Calculated properties

With HSE06, we obtain for GaIn3As4 (No. 215) a calculated minimum direct band gap of 0.331 eV. In experiments on GaIn3As4 (alloy, F-43m), the band gap is 0.57 eV (13 K, photoluminescence).